Calculated properties

Q: What does DFT (PBEsol) give for Cr2AgTe4 in Fd-3m, No. 227?
A: The net magnetic moment μ is 0.8 μ_B/atom.

Task: estimate the DFT (PBEsol) result for MnFe3Co4 in Cm, No. 8 ((001) in-plane biaxial strain of +1.6%).
Answer: net magnetic moment μ 2.1 μ_B/atom

Task: estimate the DFT (PBEsol) result for TaNbCrC3 in Imm2, No. 44 (same cell size and shape as TaNbWC3).
Answer: net magnetic moment μ 0.4 μ_B/atom

Task: estimate the DFT (PBE) result for RhCo3 in Cmmm, No. 65 ([001]–[010] shear strain: +4.5%).
Answer: net magnetic moment μ 1.4 μ_B/atom

Q: What does DFT (PBE) give for RhNiCu in P3m1, No. 156?
A: The net magnetic moment μ is 0.4 μ_B/atom.

Q: What does DFT (r2SCAN) give for epsilon-HFeO2 in Pmn21, No. 31?
A: The net magnetic moment μ is 1.2 μ_B/atom.

Task: estimate the DFT (r2SCAN) result for Bi3MnWO9 in P21, No. 4.
Answer: net magnetic moment μ 0.3 μ_B/atom

Q: What does DFT (r2SCAN) give for Mn3ZnN in Pm-3m, No. 221 (remark: not the ground state)?
A: The net magnetic moment μ is 1.9 μ_B/atom.

Q: What does LAK give for Hf3VCN3 in Amm2, No. 38?
A: The net magnetic moment μ is 0.3 μ_B/atom.

Q: What does DFT (PBE) give for spinel ZnCr2Se4 (-1.6% strain applied along the [111] axis)?
A: The net magnetic moment μ is 0.9 μ_B/atom.
In experiments on unstrained ZnCr2Se4 (spinel, Fd-3m), the saturation moment per atom is 0.8571 μB (2 K, magnetisation).

Task: estimate the DFT (PBE) result for CaTi2Sn2 in P4/nmm, No. 129 (remark: doubtful).
Answer: net magnetic moment μ 0.5 μ_B/atom

Q: What does DFT (r2SCAN) give for Na2FeCdAs2 in P-4m2, No. 115 (in the ferromagnetic phase)?
A: The net magnetic moment μ is 0.6 μ_B/atom.

Task: estimate the DFT (PBE) result for Co4InP10 in R3m.
Answer: net magnetic moment μ 0.0 μ_B/atom

Task: estimate the DFT (r2SCAN) result for TiCo2Al in P4/mmm, No. 123 ([001] axis strained by -4.5%, remaining dimensions unchanged).
Answer: net magnetic moment μ 0.3 μ_B/atom
In the lab, unstrained TiCo2Al (Fm-3m) shows a saturation moment per atom of 0.177 μB (at 4.2 or 5 K).

Task: estimate the DFT-LDA result for Fe3TlTe3 in P63/m, No. 176.
Answer: net magnetic moment μ 0.9 μ_B/atom

Task: estimate the PBE0 result for CdMnSe2 in Pm, No. 6 (biaxially strained by +3% in the (100) plane, cell otherwise fixed).
Answer: net magnetic moment μ 0.0 μ_B/atom

Q: What does DFT (r2SCAN) give for KMnSiO4 in P1, No. 1?
A: The net magnetic moment μ is 0.6 μ_B/atom.

Q: What does WC give for CoNi in P63/mmc, No. 194?
A: The net magnetic moment μ is 1.2 μ_B/atom.
As measured, CoNi (Fm-3m) has a saturation moment per atom of 1.2 μB (extrapolated to 0 K and infinite field, magnetic induction).

Task: estimate the DFT (PBE) result for ZnCr2S4 in Fd-3m, No. 227 (same cell size and shape as CdCr2S4).
Answer: net magnetic moment μ 0.9 μ_B/atom
In the lab, unstrained ZnCr2S4 (Fd-3m) shows a saturation moment per atom of 0.8571 μB (single crystal, in a saturating field, 1.5 K, pulsed-field magnetisation).

Task: estimate the DFT (PBE) result for Ca2LaIrO6 in R-3, No. 148.
Answer: net magnetic moment μ 0.2 μ_B/atom

Q: What does optB88-vdW give for MnNi2Zn in Pmmm, No. 47 (remark: doubtful: it relaxed to a cell whose proportions differ from the given one's by over 8%)?
A: The net magnetic moment μ is 1.1 μ_B/atom.

Task: estimate the DFT (r2SCAN) result for Bi2RuFeO6 in R3, No. 146 ((0001) in-plane biaxial strain of +2%).
Answer: net magnetic moment μ 0.5 μ_B/atom

Task: estimate the AM05 result for MgCoO2 in P4/mmm.
Answer: net magnetic moment μ 0.4 μ_B/atom

Task: estimate the DFT (r2SCAN) result for cubic perovskite TlNiF3 in Pm-3m.
Answer: net magnetic moment μ 0.0 μ_B/atom
Experimentally, TlNiF3 (6H, P63/mmc) has a saturation moment per atom of 0.084 μB (77 K).

Task: estimate the DFT (PBEsol) result for TaCrC2 in R-3m.
Answer: net magnetic moment μ 0.4 μ_B/atom

Task: estimate the DFT (r2SCAN) result for NiFe in P4/nmm, No. 129 ((110) in-plane biaxial strain of -1%).
Answer: net magnetic moment μ 1.7 μ_B/atom
In experiments on unstrained Fe0.5Ni0.5 (alloy, Fm-3m), the saturation moment per atom is 1.69 μB (experimental value quoted from Swartzendruber et al.).

Task: estimate the DFT (PBE) result for perovskite KNiF3 in Pm-3m.
Answer: net magnetic moment μ 0.0 μ_B/atom

Q: What does SCAN give for CoBC in P-6m2 (at 6 GPa)?
A: The net magnetic moment μ is 0.6 μ_B/atom.

Q: What does HSE03 give for W2CoSi in F-43m, No. 216?
A: The net magnetic moment μ is 0.3 μ_B/atom.

Q: What does RPBE give for Nb3Cr2N5 in C2/m, No. 12?
A: The net magnetic moment μ is 0.5 μ_B/atom.

Q: What does DFT (PBEsol) give for Li7Mn4CoO12 in C2 (+2% biaxial strain in the (001) plane, other dimensions held) (remark: not the ground state)?
A: The net magnetic moment μ is 0.6 μ_B/atom.

Task: estimate the PBE+U result for BaEu4Cl10 in I4/mmm, No. 139.
Answer: net magnetic moment μ 1.9 μ_B/atom